Relaxed structures from a DFT study of interstitial P in HfO2 (Pca21)

They can include metastable forms and reference structures, such as a clean host or a free molecule. Learned potentials proposed many of the starting structures, and made any amorphous part.

A periodic cell (Hf64O128P, charge +5), relaxed in r2SCAN:
193
Lattice="0 10.0601 10.1175 0 10.0601 -10.1175 -10.4923 10.0601 0" pbc="T T T"
O -0.96 10.128 -8.856
O -3.869 14.891 -8.862
O -6.467 15.293 -8.862
O -1.953 12.951 -8.31
O -7.132 17.939 -8.259
Hf -5.443 13.924 -7.59
Hf -8.056 16.26 -7.573
Hf -2.862 11.288 -7.523
Hf -0.428 8.678 -7.443
P -9.223 21.414 -7.359
O -9.858 20.353 -6.473
O -1.727 10.091 -6.303
O -4.024 14.904 -6.326
O -6.686 15.277 -6.32
O -6.694 20.124 -6.17
O -0.695 12.897 -5.895
O -8.698 17.408 -5.864
O -3.456 17.377 -5.91
O -3.369 12.251 -5.765
O -5.97 12.93 -5.785
O -0.822 7.816 -5.687
O -6.022 17.795 -5.675
Hf -2.45 13.913 -5.081
Hf -2.617 8.814 -4.992
Hf -5.143 11.242 -5.039
Hf -7.694 13.896 -5.049
Hf -10.328 16.221 -5.025
Hf -5.049 16.162 -5
Hf -7.672 18.823 -4.864
Hf -0.172 11.378 -4.702
O -9.117 20.031 -3.94
O -1.201 5.207 -3.785
O -3.895 9.875 -3.773
O -6.476 10.248 -3.757
O -9.075 14.896 -3.795
O -3.768 14.87 -3.784
O -6.438 15.242 -3.776
O -1.182 15.205 -3.79
O -3.786 19.925 -3.775
O -9.022 24.97 -3.784
O -1.311 10.12 -3.722
O -6.404 20.239 -3.701
O -1.696 12.675 -3.478
O -7.066 22.869 -3.441
O -4.501 17.245 -3.256
O -9.723 17.29 -3.287
O -1.866 17.913 -3.285
O -9.637 22.407 -3.307
O -1.926 7.835 -3.197
O -4.489 12.242 -3.232
O -7.141 12.888 -3.245
O -7.129 17.915 -3.153
Hf -0.169 3.856 -2.53
Hf -2.793 6.172 -2.501
Hf -0.188 8.808 -2.483
Hf -5.434 8.873 -2.546
Hf -8.017 11.241 -2.472
Hf -2.808 11.189 -2.52
Hf -5.398 13.887 -2.488
Hf -0.118 13.966 -2.485
Hf -8.035 16.22 -2.493
Hf -2.766 16.269 -2.509
Hf -7.983 21.266 -2.521
Hf -5.348 18.915 -2.449
O -1.401 5.203 -1.261
O -3.994 9.813 -1.296
O -9.276 14.913 -1.28
O -4.005 14.914 -1.267
O -6.627 15.283 -1.277
O -1.386 15.274 -1.275
O -9.255 19.926 -1.327
O -9.269 24.988 -1.252
O -6.615 10.253 -1.204
O -1.392 10.257 -1.238
O -3.989 19.932 -1.24
O -6.634 20.312 -1.229
O -5.977 7.845 -0.76
O -3.311 12.269 -0.782
O -0.711 12.905 -0.776
O -0.725 17.927 -0.755
O -8.568 22.315 -0.784
O -5.965 22.957 -0.753
O -0.73 2.866 -0.735
O -3.329 7.181 -0.714
O -0.683 7.881 -0.716
O -8.615 12.271 -0.707
O -5.952 12.896 -0.718
O -8.566 17.253 -0.707
O -3.321 17.299 -0.744
O -5.936 17.967 -0.684
O -3.317 22.284 -0.708
O -8.535 27.335 -0.702
Hf -4.947 11.189 -0.099
Hf -10.376 11.264 -0.108
Hf -2.487 3.852 0.005
Hf -5.062 6.154 -0.031
Hf -2.418 8.881 0.027
Hf -2.409 13.926 -0.016
Hf -7.7 13.955 -0.049
Hf -10.314 16.261 -0.01
Hf -5.054 16.303 -0.029
Hf -7.688 18.955 0.02
Hf -2.429 18.96 0.005
Hf -10.299 21.28 -0.009
Hf -5.068 21.295 0.024
Hf -7.704 23.966 0.023
Hf -10.303 26.355 0.007
Hf -7.55 8.817 0.068
O -1.282 5.295 1.248
O -3.592 10.071 1.189
O -3.85 14.888 1.239
O -6.495 15.422 1.225
O -6.038 10.01 1.266
O -1.091 10.247 1.3
O -9.15 14.884 1.26
O -1.204 15.285 1.26
O -9.041 19.954 1.255
O -3.749 19.956 1.291
O -6.42 20.306 1.289
O -9.086 25.013 1.274
O -4.51 7.19 1.712
O -8.406 10.564 1.728
O -7.186 13.137 1.732
O -9.75 27.47 1.734
O -1.917 7.911 1.827
O -10.03 12.263 1.847
O -1.963 12.934 1.79
O -9.802 17.25 1.806
O -4.557 17.241 1.811
O -1.982 17.879 1.782
O -7.206 17.979 1.841
O -9.775 22.337 1.763
O -4.574 22.305 1.814
O -7.171 22.982 1.799
O -4.744 12.228 1.86
Hf -0.272 4.055 2.535
Hf -2.818 6.225 2.495
Hf -0.152 8.887 2.549
Hf -0.169 13.912 2.536
Hf -5.396 14.155 2.452
Hf -2.824 16.206 2.538
Hf -8.075 16.302 2.517
Hf -5.442 18.933 2.548
Hf -8.045 21.303 2.541
Hf -2.724 11.248 2.589
Hf -6.577 11.479 2.553
Hf -5.328 8.62 2.765
O -1.435 5.253 3.799
O -4.1 9.949 3.776
O -1.432 10.227 3.821
O -8.462 12.188 3.793
O -9.296 14.885 3.825
O -4.058 14.9 3.798
O -6.659 15.249 3.779
O -1.432 15.263 3.798
O -9.314 19.942 3.831
O -4.198 19.958 3.832
O -6.73 20.316 3.824
O -9.297 25 3.796
O -5.98 12.75 4.134
O -0.725 7.86 4.346
O -0.72 12.89 4.313
O -3.389 17.241 4.288
O -8.594 17.259 4.334
O -5.994 17.931 4.342
O -8.602 22.312 4.339
O -3.34 12.241 4.395
Hf -2.418 8.863 5.077
Hf -2.447 13.907 5.081
Hf -7.682 13.975 5.065
Hf -10.304 16.29 5.105
Hf -5.083 16.288 5.079
Hf -7.722 18.955 5.07
Hf -10.319 21.304 5.101
Hf -5.006 11.215 5.224
O -3.843 14.887 6.325
O -6.467 15.22 6.278
O -1.184 10.225 6.351
O -9.063 19.919 6.412
O -4.526 17.271 6.835
O -7.141 17.922 6.846
O -4.488 12.231 6.919
O -1.887 12.906 6.862
O -9.768 17.249 6.89
O -9.772 22.276 6.912
Hf -0.133 8.871 7.618
Hf -2.749 11.24 7.612
Hf -5.414 13.906 7.599
Hf -8.015 16.286 7.618
O -4.034 14.869 8.845
O -6.649 15.244 8.826
O -1.371 10.271 8.865
O -9.241 19.885 9.047

A periodic cell (Hf32O64P, charge -2, atomic moments summing to 0.8 μB), relaxed in r2SCAN with forces of up to 0.20 eV/Å left:
97
Lattice="10.4923 0 0 5.2462 -10.0601 0 5.2462 0 -10.1175" pbc="T T T"
Hf 15.88 -8.904 -10.093
Hf 10.67 -3.898 -10.096
Hf 15.941 -3.878 -10.107
Hf 8.015 -1.171 -10.071
Hf 13.226 -1.209 -10.089
Hf 18.813 -6.393 -9.94
O 10.269 -6.942 -9.426
O 6.341 -0.605 -9.138
O 19.547 -9.801 -8.905
O 17.198 -5.279 -8.906
O 14.561 -4.786 -8.872
O 14.447 -9.843 -8.769
O 11.985 -5.135 -8.847
O 9.234 -4.709 -8.789
O 11.787 -0.26 -8.841
O 13.893 -7.067 -8.389
O 16.382 -7.961 -8.251
O 11.229 -2.875 -8.28
O 8.566 -2.148 -8.262
O 13.847 -2.14 -8.286
O 5.934 -2.969 -8.18
O 8.378 -7.082 -7.918
P 11.18 -8.346 -7.846
Hf 15.666 -6.132 -7.673
Hf 18.147 -8.937 -7.553
Hf 7.685 -3.858 -7.576
Hf 13.01 -3.838 -7.588
Hf 10.331 -1.231 -7.568
Hf 5.106 -1.091 -7.614
Hf 10.252 -6.088 -7.486
Hf 13.542 -8.602 -7.226
O 9.114 -9.893 -6.296
O 6.48 -5.266 -6.314
O 11.745 -5.208 -6.321
O 14.409 -4.858 -6.348
O 9.082 -4.819 -6.258
O 6.61 -0.318 -6.29
O 11.775 -0.25 -6.328
O 14.508 -10.002 -6.171
O 14.948 -7.38 -6.019
O 4.592 -2.177 -5.752
O 9.835 -2.234 -5.752
O 7.184 -7.95 -5.695
O 7.224 -2.92 -5.706
O 12.472 -2.893 -5.747
O 12.525 -7.918 -5.532
O 9.867 -7.107 -5.504
Hf 10.76 -8.905 -5.057
Hf 13.299 -6.112 -5.065
Hf 5.47 -3.841 -5.064
Hf 15.999 -8.959 -5.007
Hf 8.067 -6.247 -5.022
Hf 10.69 -3.875 -5.012
Hf 8.052 -1.21 -4.987
Hf 13.355 -1.215 -5.037
O 9.345 -9.869 -3.772
O 6.677 -5.222 -3.798
O 11.945 -5.22 -3.794
O 9.302 -4.836 -3.756
O 14.554 -4.815 -3.798
O 11.963 -0.207 -3.832
O 14.596 -9.878 -3.708
O 6.722 -0.178 -3.75
O 13.869 -7.176 -3.464
O 6.016 -7.868 -3.329
O 8.56 -7.188 -3.172
O 5.973 -2.852 -3.244
O 11.246 -2.876 -3.235
O 3.353 -2.178 -3.202
O 8.596 -2.228 -3.235
O 11.267 -7.905 -3.104
Hf 5.059 -6.24 -2.589
Hf 7.722 -8.911 -2.532
Hf 10.328 -6.228 -2.509
Hf 7.703 -3.893 -2.52
Hf 12.96 -3.882 -2.462
Hf 5.12 -1.164 -2.499
Hf 10.319 -1.232 -2.491
Hf 13.086 -8.756 -2.409
O 1.222 -0.176 -1.388
O 14.7 -7.652 -1.328
O 6.415 -5.263 -1.278
O 11.633 -5.154 -1.326
O 9.026 -4.883 -1.256
O 9.027 -0.019 -1.255
O 9.079 -9.885 -1.224
O 3.855 -4.98 -1.221
O 6.448 -0.175 -1.23
O 7.107 -7.902 -0.761
O 9.771 -7.216 -0.701
O 1.956 -2.874 -0.692
O 7.144 -2.9 -0.721
O 9.774 -2.262 -0.726
O 4.558 -2.214 -0.7
O 12.393 -7.908 -0.529
Hf 5.353 -8.941 -0.087
Hf 7.991 -6.211 -0.036

A periodic cell (Hf32O64P, charge +2, atomic moments summing to 0.8 μB), relaxed in r2SCAN with forces of up to 0.32 eV/Å left:
97
Lattice="10.4923 0 0 5.2462 -10.0601 0 5.2462 0 -10.1175" pbc="T T T"
Hf 8.098 -1.185 -10.109
O 19.712 -9.892 -8.868
O 11.793 -5.28 -8.884
O 17.135 -5.16 -8.881
O 9.222 -4.822 -8.861
O 14.482 -4.64 -8.918
O 6.516 -0.211 -8.867
O 11.887 -0.143 -8.854
O 14.642 -9.895 -8.841
O 16.241 -7.806 -8.304
O 8.508 -7.206 -8.3
O 13.783 -6.84 -8.309
O 5.925 -2.861 -8.304
O 11.162 -2.916 -8.321
O 13.676 -2.171 -8.286
O 8.562 -2.133 -8.311
O 11.046 -8.073 -8.194
P 12.054 -9.187 -7.708
Hf 15.607 -5.903 -7.67
Hf 10.231 -6.159 -7.578
Hf 12.881 -3.927 -7.599
Hf 7.705 -3.801 -7.58
Hf 4.854 -1.309 -7.609
Hf 18.127 -8.898 -7.534
Hf 10.37 -1.27 -7.526
Hf 14.336 -8.462 -7.345
O 6.221 -0.01 -6.525
O 9.066 -4.878 -6.352
O 8.988 -9.885 -6.311
O 11.691 -5.266 -6.344
O 6.47 -5.171 -6.317
O 14.343 -4.82 -6.342
O 11.748 -0.335 -6.263
O 9.115 -0.013 -6.13
O 9.772 -7.193 -5.779
O 15.036 -7.232 -5.825
O 12.417 -2.926 -5.77
O 7.128 -2.804 -5.802
O 9.776 -2.318 -5.788
O 4.524 -2.171 -5.772
O 7.155 -7.911 -5.745
O 12.444 -7.91 -5.729
Hf 13.271 -6.221 -5.061
Hf 15.993 -8.981 -4.963
Hf 10.603 -8.828 -4.989
Hf 8.018 -6.218 -5.048
Hf 10.69 -3.922 -5.038
Hf 5.409 -3.849 -5.033
Hf 13.269 -1.211 -5.036
Hf 8.107 -1.301 -4.915
O 6.661 -0.196 -3.897
O 9.285 -9.884 -3.774
O 11.908 -5.26 -3.792
O 6.638 -5.232 -3.803
O 9.267 -4.867 -3.812
O 14.525 -4.851 -3.804
O 14.559 -9.915 -3.696
O 11.946 -0.209 -3.734
O 8.583 -7.217 -3.257
O 13.837 -7.219 -3.266
O 5.987 -2.846 -3.273
O 5.971 -7.894 -3.183
O 11.191 -7.908 -3.211
O 11.212 -2.884 -3.24
O 3.356 -2.206 -3.238
O 8.623 -2.221 -3.18
Hf 12.957 -8.901 -2.581
Hf 5.068 -1.192 -2.55
Hf 7.705 -8.864 -2.474
Hf 5.065 -6.21 -2.539
Hf 10.313 -6.2 -2.519
Hf 7.684 -3.9 -2.513
Hf 12.955 -3.877 -2.537
Hf 10.369 -1.207 -2.475
O 14.306 -9.858 -1.258
O 6.454 -5.224 -1.29
O 11.712 -5.221 -1.271
O 3.834 -4.844 -1.271
O 9.099 -4.833 -1.296
O 6.476 -0.213 -1.319
O 9.102 -9.866 -1.243
O 1.215 -0.187 -1.233
O 12.405 -7.897 -0.728
O 4.519 -7.18 -0.701
O 9.745 -7.212 -0.739
O 7.143 -2.88 -0.717
O 1.922 -2.82 -0.737
O 4.534 -2.168 -0.725
O 9.772 -2.123 -0.666
O 7.116 -7.894 -0.65
Hf 5.293 -8.921 -0.102
Hf 10.69 -8.891 -0.084
Hf 10.672 -3.81 -0.058
Hf 8.016 -6.182 -0.038
Hf 13.263 -6.201 -0.009
Hf 5.395 -3.884 -0.021
Hf 7.978 -1.161 -0.008

A periodic cell (Hf32O64P, charge +4, atomic moments summing to 0.7 μB), relaxed in r2SCAN with forces of up to 0.34 eV/Å left:
97
Lattice="10.4923 0 0 5.2462 -10.0601 0 5.2462 0 -10.1175" pbc="T T T"
Hf 8.072 -1.183 -10.045
O 11.806 -5.275 -8.887
O 17.12 -5.179 -8.876
O 9.206 -4.802 -8.876
O 14.496 -4.686 -8.901
O 11.973 -0.118 -8.864
O 14.73 -9.963 -8.839
O 19.8 -9.903 -8.823
O 6.678 -0.002 -8.72
O 11.174 -2.929 -8.351
O 5.952 -2.818 -8.355
O 16.244 -7.864 -8.258
O 8.497 -7.193 -8.316
O 13.765 -6.924 -8.332
O 13.711 -2.185 -8.295
O 8.575 -2.145 -8.277
O 11.023 -7.948 -8.219
Hf 15.618 -5.919 -7.659
Hf 10.211 -6.094 -7.578
Hf 12.886 -3.924 -7.623
Hf 7.686 -3.802 -7.584
Hf 4.882 -1.321 -7.574
P 11.933 -8.946 -7.461
Hf 18.167 -8.884 -7.524
Hf 14.405 -8.524 -7.451
Hf 10.373 -1.35 -7.487
O 11.329 -9.981 -6.461
O 8.889 -9.921 -6.253
O 11.69 -5.253 -6.332
O 6.447 -5.149 -6.318
O 14.32 -4.863 -6.342
O 9.054 -4.846 -6.334
O 11.577 -0.147 -6.278
O 14.252 -10.033 -6.187
O 12.39 -7.946 -6.147
O 15.029 -7.318 -5.907
O 12.345 -2.854 -5.856
O 9.765 -7.212 -5.819
O 7.09 -2.764 -5.829
O 9.764 -2.291 -5.754
O 4.479 -2.193 -5.768
O 7.126 -7.868 -5.733
Hf 13.277 -6.211 -5.093
Hf 8.03 -6.215 -5.042
Hf 10.677 -3.922 -5.021
Hf 5.41 -3.837 -5.019
Hf 13.211 -1.238 -5.014
Hf 10.45 -8.842 -4.868
Hf 8.095 -1.299 -4.909
Hf 15.982 -8.905 -4.84
O 6.66 -0.153 -3.915
O 11.938 -5.256 -3.812
O 6.65 -5.24 -3.798
O 9.285 -4.89 -3.793
O 14.51 -4.902 -3.843
O 9.256 -9.933 -3.701
O 14.582 -9.95 -3.703
O 11.94 -0.188 -3.706
O 13.897 -7.31 -3.419
O 11.275 -7.852 -3.292
O 8.656 -7.3 -3.314
O 5.992 -2.859 -3.272
O 11.229 -2.879 -3.262
O 3.359 -2.242 -3.273
O 8.623 -2.227 -3.182
O 6.011 -7.889 -3.149
Hf 12.982 -8.923 -2.577
Hf 5.067 -6.2 -2.531
Hf 10.334 -6.207 -2.507
Hf 7.699 -3.902 -2.504
Hf 12.954 -3.879 -2.525
Hf 5.059 -1.247 -2.502
Hf 7.738 -8.878 -2.413
Hf 10.374 -1.229 -2.447
O 6.462 -5.235 -1.295
O 11.722 -5.224 -1.277
O 3.847 -4.864 -1.297
O 9.106 -4.852 -1.289
O 6.492 -0.228 -1.335
O 9.108 -9.886 -1.195
O 14.331 -9.86 -1.241
O 1.224 -0.214 -1.167
O 12.404 -7.887 -0.773
O 9.759 -7.243 -0.752
O 7.127 -7.885 -0.657
O 4.51 -7.202 -0.736
O 7.14 -2.877 -0.724
O 1.926 -2.827 -0.737
O 4.507 -2.187 -0.72
O 9.771 -2.154 -0.682
Hf 5.336 -8.914 -0.061
Hf 10.734 -8.929 -0.104
Hf 10.68 -3.823 -0.061
Hf 8.019 -6.185 -0.045
Hf 13.273 -6.209 -0.017
Hf 5.402 -3.89 -0.037
Hf 8.011 -1.175 0.001

A periodic cell (Hf64O128P, charge -2, atomic moments summing to 0.8 μB), relaxed in r2SCAN:
193
Lattice="0 10.0601 10.1175 0 10.0601 -10.1175 -10.4923 10.0601 0" pbc="T T T"
O -9.401 19.547 -9.147
O -1.445 10.345 -8.919
O -3.833 14.864 -8.902
O -6.461 15.284 -8.863
O -7.17 17.957 -8.296
O -2.138 13.074 -7.905
Hf -0.157 8.976 -7.627
Hf -5.414 13.921 -7.602
Hf -8.054 16.257 -7.578
Hf -2.859 11.219 -7.544
O -1.422 10.233 -6.32
O -4.041 14.901 -6.333
O -6.662 15.242 -6.337
O -9.124 19.828 -6.332
O -5.94 12.916 -5.764
O -3.341 17.278 -5.773
O -5.958 17.867 -5.805
O -0.686 7.916 -5.744
O -8.532 17.199 -5.723
O -3.321 12.173 -5.64
O -0.664 13.038 -5.525
O -8.446 22.238 -5.441
Hf -7.707 13.904 -5.072
Hf -10.315 16.283 -5.091
Hf -10.29 21.296 -5.107
Hf -2.436 8.886 -5.039
Hf -5.088 11.232 -5.033
Hf -2.457 13.899 -5.032
Hf -5.067 16.24 -5.048
Hf -7.689 18.899 -5.025
O -1.218 5.252 -3.818
O -3.839 9.858 -3.78
O -6.458 10.232 -3.776
O -1.205 10.268 -3.81
O -9.081 14.916 -3.825
O -3.841 14.9 -3.789
O -6.465 15.284 -3.801
O -1.215 15.291 -3.764
O -9.087 19.922 -3.801
O -3.782 19.961 -3.772
O -9.079 24.973 -3.761
O -6.433 20.323 -3.739
O -7.164 12.921 -3.267
O -9.795 17.27 -3.254
O -1.922 17.916 -3.292
O -1.928 7.892 -3.224
O -4.577 12.21 -3.204
O -1.98 12.952 -3.158
O -4.551 17.273 -3.244
O -7.164 17.95 -3.212
O -9.822 22.265 -3.169
O -7.134 23.008 -3.21
Hf -0.211 3.837 -2.634
Hf -8.062 11.224 -2.564
Hf -8.056 21.304 -2.554
Hf -2.791 6.172 -2.502
Hf -5.426 8.868 -2.501
Hf -0.184 8.893 -2.543
Hf -2.813 11.228 -2.527
Hf -5.444 13.91 -2.531
Hf -0.199 13.904 -2.515
Hf -8.067 16.263 -2.547
Hf -2.799 16.258 -2.528
Hf -5.398 18.969 -2.497
O -1.047 2.43 -1.361
O -4.053 9.868 -1.255
O -1.428 10.238 -1.275
O -9.325 14.883 -1.301
O -4.07 14.893 -1.269
O -6.695 15.281 -1.278
O -1.451 15.26 -1.259
O -9.294 19.925 -1.281
O -1.474 20.128 -1.291
O -9.319 24.973 -1.252
O -1.397 5.105 -1.24
O -6.677 10.26 -1.231
O -4.064 19.985 -1.249
O -6.692 20.315 -1.25
O -8.651 12.258 -0.792
O -3.317 7.203 -0.714
O -5.954 7.865 -0.725
O -0.714 7.871 -0.711
O -3.359 12.214 -0.702
O -5.997 12.921 -0.733
O -0.722 12.917 -0.694
O -8.591 17.255 -0.728
O -3.361 17.258 -0.739
O -0.742 17.881 -0.75
O -5.962 17.968 -0.703
O -8.576 22.289 -0.722
O -5.948 22.993 -0.703
O -8.582 27.325 -0.701
O -3.357 22.303 -0.551
Hf -10.396 11.21 -0.096
Hf -5.066 6.168 -0.015
Hf -7.737 8.903 0.039
Hf -2.461 8.884 0.006
Hf -5.108 11.239 -0.005
Hf -7.765 13.931 -0.045
Hf -2.468 13.905 -0.014
Hf -10.318 16.246 0.01
Hf -5.09 16.278 -0.023
Hf -2.514 18.942 0.015
Hf -7.728 18.951 -0.012
Hf -10.326 21.289 -0.02
Hf -5.119 21.294 0.03
Hf -7.71 23.972 0.001
Hf -10.336 26.341 0.036
Hf -2.205 3.712 0.167
O -0.259 3.146 0.685
O -1.233 10.273 1.246
O -3.833 14.922 1.243
O -1.234 15.274 1.243
O -9.112 19.931 1.235
O -1.278 5.381 1.318
O -3.872 9.871 1.261
O -9.024 15.003 1.272
O -6.441 15.359 1.253
O -3.941 19.884 1.276
O -6.518 20.315 1.267
O -9.073 24.947 1.259
O -6.5 10.286 1.356
O -7.112 13.048 1.724
O -4.548 7.181 1.798
O -1.963 7.943 1.846
O -4.569 12.251 1.782
O -1.944 12.931 1.805
O -9.791 17.289 1.827
O -4.538 17.27 1.806
O -7.179 17.971 1.813
O -1.896 17.971 1.798
O -9.794 22.292 1.778
O -7.173 22.982 1.801
O -4.616 22.23 1.887
O -9.833 27.235 1.928
P -9.81 11.794 2.278
Hf -2.832 6.206 2.519
Hf -5.404 8.843 2.546
Hf -0.194 8.9 2.518
Hf -2.815 11.238 2.512
Hf -0.166 13.923 2.496
Hf -5.38 14.006 2.46
Hf -8.024 16.292 2.549
Hf -2.782 16.306 2.503
Hf -5.439 18.961 2.521
Hf -8.055 21.291 2.508
Hf -0.264 3.997 2.631
Hf -7.465 11.524 2.921
O -9.287 19.936 3.75
O -3.981 9.857 3.799
O -1.417 10.278 3.785
O -9.264 14.917 3.832
O -4.044 14.931 3.764
O -6.629 15.252 3.796
O -1.397 15.322 3.751
O -4.049 19.926 3.807
O -6.667 20.31 3.794
O -9.285 24.94 3.779
O -1.434 5.296 3.853
O -6.463 10.129 3.947
O -6.067 12.751 4.133
O -3.387 12.277 4.276
O -0.708 12.929 4.253
O -3.313 17.271 4.325
O -5.95 17.941 4.333
O -8.567 22.295 4.284
O -0.685 7.92 4.351
O -8.57 17.264 4.364
Hf -2.456 13.955 4.96
Hf -10.325 21.303 5.019
Hf -2.441 8.897 5.066
Hf -4.959 11.188 5.145
Hf -7.696 13.99 5.146
Hf -10.335 16.292 5.093
Hf -5.049 16.289 5.066
Hf -7.698 18.954 5.054
O -9.067 19.943 6.248
O -1.167 10.262 6.328
O -3.818 14.916 6.279
O -6.437 15.286 6.321
O -1.934 12.925 6.603
O -9.731 22.338 6.731
O -4.488 12.263 6.916
O -9.782 17.26 6.875
O -4.527 17.267 6.864
O -7.167 17.941 6.87
Hf -0.198 8.869 7.579
Hf -5.4 13.932 7.618
Hf -8.055 16.287 7.634
Hf -2.653 11.395 7.723
O -9.294 19.97 8.709
O -4.078 14.964 8.788
O -6.688 15.271 8.852

A periodic cell (Hf64O128P, charge +2, atomic moments summing to 0.8 μB), relaxed in r2SCAN with forces of up to 0.13 eV/Å left:
193
Lattice="0 10.0601 10.1175 0 10.0601 -10.1175 -10.4923 10.0601 0" pbc="T T T"
O -1.268 10.233 -8.885
O -3.857 14.898 -8.854
O -6.469 15.294 -8.852
O -9.215 19.909 -8.875
O -1.911 12.927 -8.297
O -7.173 17.962 -8.299
Hf -0.382 8.75 -7.599
Hf -2.831 11.236 -7.576
Hf -5.443 13.918 -7.584
Hf -8.051 16.256 -7.587
O -9.527 20.129 -6.529
O -1.523 10.213 -6.32
O -4.034 14.871 -6.329
O -6.688 15.255 -6.331
O -6.621 20.105 -6.113
O -0.751 7.87 -5.795
O -3.341 12.231 -5.756
O -5.964 12.922 -5.767
O -0.707 12.93 -5.784
O -3.302 17.203 -5.753
O -8.619 17.312 -5.807
O -5.948 17.816 -5.768
O -8.535 22.298 -5.727
Hf -7.707 13.906 -5.055
Hf -2.463 13.908 -5.055
Hf -10.334 16.252 -5.056
Hf -2.505 8.902 -5.035
Hf -5.103 11.242 -5.044
Hf -5.051 16.194 -5.034
Hf -10.355 21.378 -4.972
Hf -7.639 18.812 -4.903
O -9.073 19.938 -3.889
O -1.214 5.226 -3.791
O -3.85 9.879 -3.78
O -6.469 10.256 -3.77
O -1.219 10.252 -3.788
O -9.099 14.9 -3.804
O -3.829 14.869 -3.784
O -6.466 15.259 -3.796
O -1.213 15.273 -3.802
O -3.795 19.91 -3.75
O -9.082 24.96 -3.788
O -6.424 20.277 -3.683
O -1.903 12.902 -3.259
O -9.763 17.287 -3.276
O -7.155 22.977 -3.252
O -1.92 7.888 -3.246
O -4.55 12.223 -3.217
O -7.184 12.918 -3.234
O -4.539 17.245 -3.234
O -7.124 17.906 -3.175
O -1.898 17.928 -3.236
O -9.787 22.297 -3.211
Hf -0.182 3.865 -2.535
Hf -2.796 6.213 -2.511
Hf -5.43 8.893 -2.529
Hf -0.187 8.883 -2.529
Hf -8.051 11.238 -2.506
Hf -2.796 11.237 -2.524
Hf -5.427 13.907 -2.516
Hf -0.177 13.936 -2.514
Hf -8.065 16.23 -2.51
Hf -2.796 16.254 -2.535
Hf -5.379 18.933 -2.46
Hf -8.018 21.287 -2.526
O -1.419 5.217 -1.262
O -4.03 9.856 -1.265
O -1.418 10.261 -1.263
O -9.295 14.916 -1.28
O -4.032 14.896 -1.264
O -6.652 15.291 -1.287
O -1.412 15.289 -1.267
O -9.283 19.932 -1.303
O -9.288 24.977 -1.264
O -6.656 10.254 -1.23
O -4.033 19.955 -1.242
O -6.669 20.32 -1.217
O -3.344 17.29 -0.752
O -0.726 2.866 -0.72
O -3.334 7.204 -0.703
O -5.961 7.884 -0.715
O -0.717 7.901 -0.726
O -8.63 12.236 -0.669
O -3.34 12.238 -0.704
O -5.994 12.912 -0.72
O -0.72 12.932 -0.709
O -8.583 17.259 -0.709
O -5.956 17.986 -0.672
O -0.717 17.967 -0.699
O -8.58 22.297 -0.722
O -3.325 22.291 -0.697
O -5.955 22.992 -0.708
O -8.578 27.335 -0.706
Hf -10.425 11.202 -0.125
Hf -5.051 11.228 -0.056
Hf -2.476 3.865 0.015
Hf -5.072 6.183 -0.004
Hf -7.641 8.842 0.016
Hf -2.454 8.903 0.023
Hf -2.444 13.921 -0.002
Hf -7.728 13.952 -0.036
Hf -10.343 16.276 -0.001
Hf -5.066 16.309 -0.039
Hf -7.719 18.959 0.027
Hf -2.496 18.975 -0.029
Hf -10.326 21.295 -0.006
Hf -5.1 21.307 0.029
Hf -7.71 23.975 0.009
Hf -10.336 26.328 -0.001
O -3.847 14.94 1.243
O -6.511 15.481 1.205
O -1.251 5.246 1.266
O -3.808 9.94 1.284
O -6.331 10.213 1.295
O -1.205 10.256 1.263
O -9.168 14.877 1.25
O -1.226 15.274 1.267
O -3.864 19.922 1.275
O -9.1 19.95 1.251
O -6.476 20.33 1.289
O -9.092 24.973 1.261
O -4.53 7.188 1.801
O -1.933 7.9 1.824
O -4.748 12.312 1.838
O -1.993 12.926 1.832
O -7.204 13.262 1.8
O -4.575 17.248 1.838
O -9.81 17.267 1.801
O -2.009 17.917 1.763
O -9.811 22.305 1.805
O -4.558 22.3 1.823
O -7.183 22.985 1.813
O -9.82 27.316 1.814
O -9.923 12.057 1.905
O -7.219 18.01 1.868
P -8.923 10.937 2.396
Hf -0.223 3.93 2.548
Hf -2.799 6.203 2.535
Hf -0.179 8.909 2.526
Hf -0.19 13.91 2.538
Hf -5.399 14.222 2.456
Hf -8.082 16.293 2.519
Hf -5.445 18.951 2.547
Hf -8.058 21.298 2.538
Hf -5.368 8.795 2.61
Hf -2.82 11.233 2.588
Hf -2.817 16.253 2.558
Hf -6.645 11.657 2.799
O -1.399 5.205 3.776
O -1.404 10.261 3.788
O -9.289 14.913 3.793
O -4.033 14.927 3.813
O -6.65 15.321 3.784
O -1.428 15.279 3.802
O -9.296 19.936 3.794
O -4.095 19.95 3.807
O -6.69 20.325 3.815
O -9.303 24.979 3.789
O -3.95 9.737 3.851
O -0.697 7.883 4.334
O -5.951 12.898 4.302
O -0.714 12.926 4.349
O -8.58 17.264 4.349
O -3.345 17.279 4.338
O -8.595 22.301 4.342
O -3.321 12.205 4.384
O -5.957 17.972 4.378
Hf -2.418 8.852 5.067
Hf -7.719 13.934 5.074
Hf -2.457 13.914 5.078
Hf -10.314 16.271 5.071
Hf -5.082 16.301 5.096
Hf -7.71 18.956 5.065
Hf -10.327 21.293 5.066
Hf -4.99 11.14 5.152
O -1.198 10.234 6.319
O -3.834 14.912 6.331
O -6.459 15.283 6.324
O -9.078 19.939 6.332
O -4.519 12.245 6.901
O -1.91 12.928 6.872
O -9.778 17.255 6.873
O -4.54 17.276 6.884
O -7.166 17.95 6.884
O -9.797 22.286 6.899
Hf -0.166 8.865 7.582
Hf -2.799 11.264 7.597
Hf -5.427 13.92 7.597
Hf -8.035 16.263 7.597
O -1.417 10.256 8.823
O -4.037 14.899 8.855
O -6.661 15.283 8.854
O -9.29 19.925 8.854
